{"formula": "ferroelectric LiTaO₃", "xc": "GGA-PBEsol", "remark": "doubtful: it includes the strain energy of another functional's geometry", "ΔH_f [eV per atom]": -2.79, "expt.": "formation enthalpy -1416 kJ/mol (rhombohedral, powder, 298 K, oxide melt solution calorimetry with thermochemical cycle)"}
{"formula": "3R-MoSe₂", "sg": "R3m", "case": "2D sheet, 4 ML", "xc": "r2SCAN+D3(BJ)", "average nearest-neighbor distance [Å]": 2.527, "thickness t measured between outermost atomic centres [Å]": 22.87, "average interlayer spacing [Å]": 6.517}
{"formula": "Sr2ZrRuO6", "sg": "I4/m", "case": "N substituting for O (6-fold site), 16.7% N", "xc": "HSE06 hybrid DFT", "total spin moment per cell [μB]": 2.998, "max. atomic spin moment m_s [μB]": 1.832}
{"formula": "VCl3", "sg": "R-3", "case": "sheet, 2 layers", "xc": "DFT-LDA", "workfunction [eV]": 5.91}
{"formula": "TlVC2", "sg": "R3m", "case": "(11-20) surface, 5.2 Å film", "xc": "DFT-LDA", "remark": "doubtful: the gap is so narrow that the bands may be crossed or inverted", "calculated direct band gap [eV]": 0.346}
{"formula": "WSSe", "sg": "R3m", "case": "2D sheet, 1 layer thick", "xc": "LAK", "remark": "doubtful", "valence band maximum below the vacuum level [eV]": 5.16}
{"formula": "ZrS", "sg": "P4/nmm", "case": "tellurium dopant on a sulfur site, substitution level 1/16", "xc": "DFT-LDA", "near-Fermi-level density of states (DOS, window half-width ≈ 0.4 eV) [states/eV per atom]": 0.572}
{"formula": "HfTi₄N₅", "sg": "R3̄m", "case": "neutral antisite titanium on the hafnium sublattice, 40 atoms per supercell, pure elements as reference", "xc": "r2SCAN meta-GGA", "remark": "doubtful", "defect formation enthalpy ΔH_f [eV]": -0.33}
{"formula": "Ti₄C₃N", "sg": "R3̄m", "case": "neutral titanium-site vacancy (next to 6 C), supercell of 32 atoms", "xc": "r2SCAN meta-GGA", "near-Fermi-level density of states (DOS, window half-width ≈ 0.4 eV) [states/eV per atom]": 0.247}
{"formula": "stishovite (SiO2)", "sg": "P42/mnm", "case": "N substituting for O, 25% N", "xc": "GGA-PBEsol", "total spin moment per cell [μB]": 0.974, "max. atomic spin moment m_s [μB]": 0.689}
{"formula": "PbSiCTe", "sg": "R3m", "case": "2D sheet, 1 layer thick", "xc": "PET-OMat-S (machine-learned potential)", "remark": "doubtful: it includes the strain energy of another functional's geometry", "ΔH_f [eV per atom]": 0.59}
{"formula": "Ba₄I₅Cl₃", "sg": "Pm", "xc": "PET-OMAD-S (machine-learned potential)", "cell volume per atom [Å3/atom]": 36.5}